Crystal, Symmetry, System, experimental value, Theory, V/N [Å3/atom]
trigonal K3ClBr2, No. 164, -, -, r2SCAN-L, 33.6
tetragonal HgI, No. 139, at 2 GPa, "HgI (I4/mmm) at ambient pressure: volume 34.92 Å³/atom (150 K, diffraction)", MACE-MPA-0+D3(BJ) (machine-learned potential), 33.0